- Fe₃CoB₂ in Fmm2, No. 42, +1.6% biaxial strain in the (010) plane, {110} in the parent tetragonal cell: LDA DOS within ~0.4 eV of E_F 0.897 states/eV per atom, DOS spin polarization near E_F -10.42 %, maximum local spin moment 1.596 μ_B
- (110) LaTaN₂O surface in Fmmm, No. 69, 11.2 Å thin film: PBEsol calculated minimum direct band gap 1.241 eV [experiment: bulk LaTaN2O (alloy, Imma): band gap 2.0 eV (optical measurement)]